Benchmark for BaBOF3 (P21/c)

Volume: lab: 12.93 Å³/atom (296 K, diffraction) | calculated: r²SCAN 12.96 Å³/atom; rev-vdW-DF2 12.97 Å³/atom